compound; space group; functional; remark; result; measured
farringtonite Mg3(PO4)2; P21/c; BEEF-vdW; -; ΔEf -2.65 eV/atom; formation enthalpy -3780.7 kJ/mol, or -3.0142 eV/atom (298 K)
full-Heusler Ni2HfSn; Fm-3m; revPBE+D3; -; "longitudinal elastic wave velocity 4.60 km s⁻¹; transverse sound speed cT 2.24 km s⁻¹; Debye characteristic temperature 299 K"; Debye temperature 280 K (Heusler)
marcasite-type iron diselenide; Pnnm; vdW-DF2; -; "longitudinal elastic wave velocity 5.32 km s⁻¹; transverse sound speed cT 3.30 km s⁻¹; Debye characteristic temperature 407 K"; Debye temperature 366 K (calorimetric, near 0 K, from T^3 law)
barium manganite; P6_3mc; r²SCAN0; in its own antiferromagnetic order; net spin moment 0.00 μ_B/atom; -
CeRhIn5 intermetallic; P4/mmm; BEEF-vdW; -; "a-axis length 4.758 Å; lattice parameter c 7.648 Å"; a = 4.656, c = 7.542 Å (single crystal, single-crystal diffraction)
BaV6O11 (barium vanadium oxide); P6_3/mmc; vdW-DF-cx; -; ΔEf -2.58 eV/atom; -
zinc blende cadmium telluride; -; HSE06+D3; -; a-axis length 6.447 Å; a = 6.47 Å (zincblende, 300 K)
Cu3CdTi4O12 (copper cadmium titanium oxide); Im-3; r²SCAN0; -; calculated minimum direct energy gap 4.77 eV; -